Computed values

| crystal | symmetry | case | observed | theory | result |
|---|---|---|---|---|---|
| D019 YAl3 | P63/mmc | - | formation enthalpy = -186 kJ/mol, or -0.481 eV per atom (give or take 0.019, at 298 K, by high-temperature Calvet calorimetry) | r²SCAN | ΔH$_{f}$ -0.47 eV atom⁻¹ |
| AlTi$_{2}$Sc | I4/mmm | - | - | GGA-PBE | computed band gap 0.00 eV |
| VTbB$_{4}$ | Cmmm | - | - | GGA-PBE | calculated density 6.93 g/cc; decomposition energy (negative if stable) -11 meV/atom; density of states at the Fermi level 0.20 per eV per atom |
| CdBi$_{2}$CsO$_{6}$ | P-1 | - | - | HSE | computed lowest direct bandgap 1.99 eV |
| TaSrCsO$_{4}$ | P2$_{1}$2$_{1}$2$_{1}$ | - | - | r²SCAN | computed lowest direct bandgap 5.15 eV |
| BiCaCs | Pnma | - | - | r2SCAN with spin-orbit coupling | r2SCAN+SOC band gap 1.43 eV |
| TiAlKO$_{4}$ | P31c | - | - | r²SCAN | net magnetization 0.00 μ_B/atom |
| RuNiYNaO$_{6}$ | Pc | element: Na | - | r2SCAN+U | average deinsertion voltage V$_{av}$ (100% of Na removed) 4.33 V |
| Rh$_{2}$PtPdTe$_{4}$ | P-3m1 | - | - | r2SCAN+rVV10 | volume per atom 20.7 Å³ per atom |
| RhNaS$_{2}$ | R-3m | - | - | PBEsol, quasi-harmonic to first order | mean linear thermal expansivity at 300 K calculated with the PBEsol functional 13.9 ppm/°C; mean linear CTE (300–1000 K, PBEsol) 14.8 ppm/°C; PBEsol Grüneisen parameter γ at 300 K 1.27; isochoric thermal pressure coefficient at 300 K calculated with the PBEsol functional 2.71 MPa/K |
| Cs3Hg4F12 | P4/mmm | - | - | PBEsol, harmonic | PBEsol frequency of the lowest zone-center optical mode (imaginary given as negative) 19 cm⁻¹; PBEsol maximum zone-center phonon frequency without the nonanalytic term 426 cm⁻¹; min ω$_{ph}$(q) over cell-doubling q (PBEsol, < 0 if imaginary) -101 cm⁻¹; most negative phonon frequency (PBEsol, 0 if no imaginary modes) -101 cm⁻¹; maximum lattice vibrational frequency at the PBEsol level 439 cm⁻¹ |
| CaTaO2N | Pnma | - | - | GGA-PBE | net magnetization 0.00 μ_B/atom |
| stannite-type silver zinc tin sulfide | - | treated as non-magnetic | - | r²SCAN | ΔH$_{f}$ -0.48 eV atom⁻¹ |
| AuCuI$_{2}$ | Cmme | - | - | HSE | computed band gap 2.17 eV |
| RhSbAs | P2$_{1}$/c | - | band gap = 0.4 eV (ceramic, 300 to 500 K, thermal gap, approximate, resistivity vs temperature) | HSE | computed band gap 0.59 eV |
| nickel(II) telluride (NiTe) | R-3m | - | - | r2SCAN+rVV10 | energy cost of exfoliation per unit area (ΔE$_{exf}$) 36.3 meV/Å^2; exfoliation energy excluding the vdW contribution 17.4 meV/Å^2 |